At the DFT (PBEsol) level, intermetallic HfTi2Nb3 (Cmmm) shows a calculated band gap Eg of 0.00 eV. At the HSE06 hybrid DFT level, ZnGa2SnP4 (zinc gallium tin phosphide) (P-42m) shows a calculated band gap Eg of 1.54 eV. According to HSE06 hybrid DFT, TlInGa2P4 (thallium indium gallium phosphide) (I-4) has a calculated band gap Eg of 1.44 eV. According to HSE06 hybrid DFT, As2Ga4Se3Si2Te (P3m1) has a calculated band gap Eg of 1.10 eV. According to r2SCAN meta-GGA, ordered Ga0.6Al1.4Se3 (Cc) has a calculated band gap Eg of 1.62 eV. At the r2SCAN meta-GGA level, In2TaSe2 (indium tantalum selenide) (R3m) shows a calculated band gap Eg of 0.00 eV. At the r2SCAN meta-GGA level, Heusler Fe2SiTi shows a calculated band gap Eg of 0.79 eV. As measured, Fe2SiTi (full Heusler L2_1, Fm-3m) has a band gap of 0.4 eV (film, 300 K, optical absorption). According to r²SCAN+rVV10, Ba6CoIn2Ta3O18 (R-3m) has a calculated band gap Eg of 2.49 eV. According to r²SCAN+rVV10, O8Sb4Zr (P-4b2) has a calculated band gap Eg of 3.13 eV. According to an optimally tuned hybrid with spin-orbit coupling, CuN3 (copper nitride) (I41/amd) has a calculated band gap Eg of 2.41 eV. When CuN3 (I41/a) is measured, the band gap is 4.17 eV. At the HSE06 hybrid DFT level, GeP2Pt2S (Pm) shows a calculated band gap Eg of 0.40 eV. At the HSE06 hybrid DFT level, HfSnSe3 (Pnma) shows a calculated band gap Eg of 1.33 eV.